DFT results

PBE run on K2La2Sn3O10 (I4/mmm) finished: mass density = 5.631 g cm⁻³, mean NN distance = 2.168 angstrom, lattice parameter a = 4.066 angstrom, unit-cell edge length c = 31.12 angstrom, mean radius of the first coordination shell around the tin site = 2.014 angstrom
PBE run on rutile (TiO2), at 4.5 GPa finished: mass density = 4.227 g cm⁻³, mean NN distance = 1.952 angstrom, closest interatomic contact involving titanium = 1.952 angstrom; vs experiment: TiO2 (rutile, P42/mnm) at ambient pressure: density = 4260 kg/m³ (298 K)
PBE run on Hg3Bi2 (P-3m1) finished: mass density = 9.878 g cm⁻³, mean NN distance = 3.124 angstrom, mean radius of the first coordination shell around the mercury site = 3.643 angstrom
PBEsol run on Al finished: mass density = 2.773 g cm⁻³, mean NN distance = 2.838 angstrom, lattice parameter a = 4.013 angstrom, mean Al-site bond distance (CN = 12) = 2.838 angstrom; vs experiment: density = 2.7 g/cm³ (cast), a = 4.04 Å
PBEsol run on ZrSnSi8C10 (R3m) finished: mass density = 4.046 g cm⁻³, mean NN distance = 1.908 angstrom, lattice parameter a = 3.164 angstrom, unit-cell edge length c = 78.78 angstrom, mean Zr-site bond distance (CN = 4) = 2.122 angstrom
rVV10 run on VSnTe4 (P2/m) (remark: not the ground state) finished: mass density = 6.239 g cm⁻³, mean NN distance = 2.786 angstrom, lattice parameter a = 6.235 angstrom, length of lattice vector b = 3.870 angstrom, unit-cell edge length c = 7.529 angstrom, β angle of the conventional unit cell = 94.95 degrees
PBEsol run on Zr5SiN8 (F-43m) finished: mass density = 5.643 g cm⁻³, mean NN distance = 2.009 angstrom, lattice parameter a = 8.887 angstrom, mean radius of the first coordination shell around the zirconium site = 2.185 angstrom
PBEsol run on SrAl2TiO6 (R32) finished: mass density = 4.719 g cm⁻³, mean NN distance = 1.907 angstrom, lattice parameter a = 5.192 angstrom, unit-cell edge length c = 12.91 angstrom, mean Ti-site bond distance (CN = 3) = 1.905 angstrom
PBE run on PbCdSSe (Pmm2) finished: mass density = 6.506 g cm⁻³, mean NN distance = 2.742 angstrom, lattice parameter a = 4.321 angstrom, length of lattice vector b = 5.749 angstrom, unit-cell edge length c = 4.425 angstrom, mean Cd-site bond distance (CN = 6) = 3.082 angstrom
PBEsol run on CeRhAg2In3 (P-4m2) finished: mass density = 8.698 g cm⁻³, mean NN distance = 2.791 angstrom, lattice parameter a = 4.716 angstrom, unit-cell edge length c = 6.894 angstrom, mean Ag-site bond distance (CN = 11) = 3.084 angstrom
LDA run on Ru2Ir (C2/c) finished: mass density = 16.38 g cm⁻³, mean NN distance = 2.630 angstrom, lattice parameter a = 8.065 angstrom, length of lattice vector b = 4.658 angstrom, unit-cell edge length c = 5.037 angstrom, β angle of the conventional unit cell = 122.3 degrees
PBEsol run on rock-salt YAs (Fm-3m) finished: mass density = 5.728 g cm⁻³, mean NN distance = 2.874 angstrom, lattice parameter a = 5.749 angstrom, mean As-site bond distance (CN = 6) = 2.874 angstrom; vs experiment: density = 5.59 g/cm³ (298 K), a = 5.786 Å (NaCl type)
LDA run on LuTaO4 (P-4m2) finished: mass density = 11.00 g cm⁻³, mean NN distance = 2.061 angstrom, lattice parameter a = 3.504 angstrom, unit-cell edge length c = 5.163 angstrom, mean Lu-site bond distance (CN = 4) = 2.115 angstrom; vs experiment: LuTaO4 (phase not stated): density = 9.75 g/cm³
PBE run on LiCoO2 (P4/mmm) finished: mass density = 4.937 g cm⁻³, mean NN distance = 1.886 angstrom, lattice parameter a = 2.954 angstrom, unit-cell edge length c = 3.773 angstrom, closest interatomic contact involving cobalt = 1.886 angstrom; vs experiment: LiCoO2 (R-3m): density = 5.1 g/cm³
PBE run on In5BP2As4 (P1) finished: mass density = 4.926 g cm⁻³, mean NN distance = 2.385 angstrom, lattice parameter a = 4.347 angstrom, length of lattice vector b = 7.210 angstrom, unit-cell edge length c = 10.95 angstrom, mean B-site bond distance (CN = 4) = 2.388 angstrom
PBE run on MgCo6Ge6 (P6/mmm) finished: mass density = 7.882 g cm⁻³, mean NN distance = 2.447 angstrom, lattice parameter a = 5.066 angstrom, unit-cell edge length c = 7.713 angstrom, mean Mg-site bond distance (CN = 20) = 3.047 angstrom; vs experiment: a = 5.071, c = 7.745 Å (diffraction)
PBEsol run on Cu2GaAlO4 (Pc) finished: mass density = 5.289 g cm⁻³, mean NN distance = 1.839 angstrom, lattice parameter a = 5.369 angstrom, length of lattice vector b = 6.387 angstrom, unit-cell edge length c = 5.269 angstrom, β angle of the conventional unit cell = 90.42 degrees
rev-vdW-DF2 run on TaMoTe4 (Pm) finished: mass density = 8.453 g cm⁻³, mean NN distance = 2.748 angstrom, lattice parameter a = 6.268 angstrom, length of lattice vector b = 3.625 angstrom, unit-cell edge length c = 7.129 angstrom, β angle of the conventional unit cell = 107.3 degrees
rev-vdW-DF2 run on ZnSn3O4 (P4mm) finished: mass density = 5.699 g cm⁻³, mean NN distance = 2.157 angstrom, lattice parameter a = 3.869 angstrom, unit-cell edge length c = 9.450 angstrom, mean Zn-site bond distance (CN = 4) = 2.007 angstrom
PBEsol run on cubic SrHfO3 (Pm-3m) finished: mass density = 7.536 g cm⁻³, mean NN distance = 2.223 angstrom, lattice parameter a = 4.106 angstrom, mean Hf-site bond distance (CN = 6) = 2.053 angstrom; vs experiment: a = 4.08 Å (perovskite, cubic perovskite cell); SrHfO3 (perovskite): density = 7.74 g/cm³ (from unit-cell volume)
PBEsol run on CaTi2SnO6 (P4/mmm) finished: mass density = 5.019 g cm⁻³, mean NN distance = 2.085 angstrom, lattice parameter a = 3.868 angstrom, unit-cell edge length c = 7.751 angstrom, mean Ca-site bond distance (CN = 12) = 2.703 angstrom
r2SCAN run on PbSc2ZrO6 (R32) finished: mass density = 6.232 g cm⁻³, mean NN distance = 2.058 angstrom, lattice parameter a = 5.672 angstrom, unit-cell edge length c = 13.90 angstrom, mean Sc-site bond distance (CN = 6) = 2.111 angstrom
r2SCAN run on β-GaN finished: mass density = 6.078 g cm⁻³, mean NN distance = 1.951 angstrom, lattice parameter a = 4.506 angstrom, mean N-site bond distance (CN = 4) = 1.951 angstrom; vs experiment: density = 6.095 g/cm³ (zincblende), a = 4.5 Å (zincblende, 298 K)
PBEsol run on CrNbO4 (Cmmm) finished: mass density = 5.437 g cm⁻³, mean NN distance = 1.967 angstrom, lattice parameter a = 6.449 angstrom, length of lattice vector b = 6.547 angstrom, unit-cell edge length c = 3.022 angstrom, mean Nb-site bond distance (CN = 6) = 1.988 angstrom
PBE run on MoWSe6 (P4mm) finished: mass density = 4.146 g cm⁻³, mean NN distance = 2.353 angstrom, lattice parameter a = 6.689 angstrom, unit-cell edge length c = 6.745 angstrom, mean radius of the first coordination shell around the selenium site = 2.414 angstrom
PBE+D3(BJ) run on Ir3Ni2Ge2Si3 (Cmmm) finished: mass density = 11.16 g cm⁻³, mean NN distance = 2.414 angstrom, lattice parameter a = 3.999 angstrom, length of lattice vector b = 24.30 angstrom, unit-cell edge length c = 2.828 angstrom, mean radius of the first coordination shell around the iridium site = 2.626 angstrom
PBE run on Sn2Cd2Se3Te (Pmmm) finished: mass density = 6.361 g cm⁻³, mean NN distance = 2.949 angstrom, lattice parameter a = 4.250 angstrom, length of lattice vector b = 5.937 angstrom, unit-cell edge length c = 8.555 angstrom, mean Cd-site bond distance (CN = 6) = 3.000 angstrom
PBEsol run on rock salt CrN (Fm-3m) (remark: not the ground state) finished: mass density = 6.555 g cm⁻³, mean NN distance = 2.030 angstrom, lattice parameter a = 4.059 angstrom, mean Cr-site bond distance (CN = 6) = 2.030 angstrom; vs experiment: density = 6.1 g/cm³ (NaCl type, X-ray density, X-ray powder diffraction), a = 4.14 Å (fcc metal lattice, 298 K)
r2SCAN run on VB2 (P63/mmc) finished: mass density = 4.841 g cm⁻³, mean NN distance = 1.872 angstrom, lattice parameter a = 2.934 angstrom, unit-cell edge length c = 13.35 angstrom, mean V-site bond distance (CN = 10) = 2.259 angstrom; vs experiment: VB2 (AlB2 type, P6/mmm): density = 5.1 g/cm³ (X-ray density)
PBE run on In2PSb (P-4m2), P-4m2 order with 67% unlike pairs finished: mass density = 5.092 g cm⁻³, mean NN distance = 2.683 angstrom
PBE run on NaVS2 (P-3m1) finished: mass density = 3.124 g cm⁻³, mean NN distance = 2.561 angstrom, lattice parameter a = 3.564 angstrom, unit-cell edge length c = 6.672 angstrom, mean Na-site bond distance (CN = 6) = 2.858 angstrom
r2SCAN run on SrPbO3 (I4/mcm) finished: mass density = 7.664 g cm⁻³, mean NN distance = 2.250 angstrom, lattice parameter a = 5.864 angstrom, unit-cell edge length c = 8.642 angstrom, mean Sr-site bond distance (CN = 8) = 2.772 angstrom; vs experiment: SrPbO3 (perovskite, Pnma): density = 7.828 g/cm³ (from unit-cell volume)